At the r²SCANh level, AlLaNaF7 in P21, No. 4 shows a cell volume per atom of 12.8 A^3/atom. According to DFT (r2SCAN), NiHg2 in P4/mmm has a cell volume per atom of 19.4 A^3/atom. According to DFT (r2SCAN), AlZnLu in R-3m, No. 166 has a cell volume per atom of 18.4 A^3/atom. According to DFT (r2SCAN), Cs2SrF4 in I4/mmm has a cell volume per atom of 23.9 A^3/atom. According to DFT (r2SCAN), InGdCs2O4 in P21, No. 4 has a cell volume per atom of 22.6 A^3/atom. At the DFT (PBE) level, Fe4Sr3O8Cl2 in R-3, No. 148 shows a cell volume per atom of 17.6 A^3/atom. In experiments on MoB2 (P6/mmm), the volume is 8.36 Å³/atom (diffraction). At the DFT (r2SCAN) level, α-MoB2 in P6/mmm shows a cell volume per atom of 8.7 A^3/atom. According to HSE06+D3, KO2H3 in P21/c, No. 14 has a cell volume per atom of 10.1 A^3/atom. At the DFT (r2SCAN) level, Cd2TaO6B in Cmcm, No. 63 shows a cell volume per atom of 12.3 A^3/atom. At the DFT (PBE) level, HfZnF6 in P-31c, No. 163 shows a cell volume per atom of 14.6 A^3/atom. In experiments on BaFe2O4 (Cmc21), the volume is 15.40 Å³/atom (diffraction). According to r²SCAN+U, barium monoferrite in P31m, No. 157 has a cell volume per atom of 15.8 A^3/atom. According to r²SCAN+rVV10, Ca3InAs3 in Pnma has a cell volume per atom of 25.6 A^3/atom. At the DFT (r2SCAN) level, LuMnPO in P4/nmm shows a cell volume per atom of 15.5 A^3/atom. In experiments on Ca3SiO (Pnma), the volume is 20.98 Å³/atom (diffraction). According to DFT (r2SCAN), Ca3SiO in Pnma has a cell volume per atom of 20.8 A^3/atom. At the r²SCAN+U level, MoGaO3 in C2/m, No. 12 shows a cell volume per atom of 12.0 A^3/atom. According to DFT (r2SCAN), Ag5Pd2La12 in Immm, No. 71 (spin polarization neglected) has a cell volume per atom of 30.9 A^3/atom. According to DFT (r2SCAN), SnMgBa in P4/nmm, No. 129 has a cell volume per atom of 33.3 A^3/atom. According to DFT (r2SCAN), Na11Au9 in R-3m has a cell volume per atom of 21.5 A^3/atom. At the r²SCAN+rVV10 level, Cu2Ba3LiP3 in P-62m, No. 189 shows a cell volume per atom of 23.6 A^3/atom. In experiments on TiCl3 (C2/m), the volume is 23.39 Å³/atom (diffraction). According to r²SCAN+U+rVV10, titanium(III) chloride in C2/m, No. 12 has a cell volume per atom of 23.6 A^3/atom. At the r²SCAN+U level, TiCl2F in Immm shows a cell volume per atom of 21.4 A^3/atom. According to DFT (r2SCAN), MnV3N in Pm-3m, No. 221 has a cell volume per atom of 12.2 A^3/atom. At the DFT (PBE) level, K7AsTe2 in P63/mmc shows a cell volume per atom of 43.5 A^3/atom. According to r²SCAN+U, WNaCs2Br6 in Fm-3m, No. 225 has a cell volume per atom of 33.8 A^3/atom.